Calculated properties

* K2CdH4 in Pnma, no. 62: DFT-r2SCAN atomic volume 18 A^3/atom
* Ba2BiZnO6 in Fm-3m: DFT-r2SCAN atomic volume 14 A^3/atom
* Ru5Al3 in Im-3m: DFT-r2SCAN atomic volume 14 A^3/atom
* Mo9S26 in Cm, no. 8: r²SCAN+rVV10 atomic volume 23 A^3/atom
* Rb2Th4SbO4(AsO4)5 in C2, no. 5: DFT-r2SCAN atomic volume 15 A^3/atom
* MgBe3TeSe3 in P63mc, no. 186: r²SCAN+rVV10 atomic volume 21 A^3/atom
* Na3Dy4BiCu24O32 in Im-3, no. 204: r²SCAN+U atomic volume 11 A^3/atom
* MgAu2 in I4/mmm: DFT-r2SCAN atomic volume 18 A^3/atom
* ZrGa2 in I41/amd, no. 141: DFT-r2SCAN atomic volume 18 A^3/atom [experiment: ZrGa2 (Cmmm): volume 17.69 Å³/atom (diffraction)]
* Fe(NO3)2 in C2/c: r²SCAN+U+rVV10 atomic volume 11 A^3/atom
* Ta2SbO6F3 in C2: DFT-r2SCAN atomic volume 14 A^3/atom
* La2ZnSiN4 in I-4, no. 82: DFT-HSE06 atomic volume 14 A^3/atom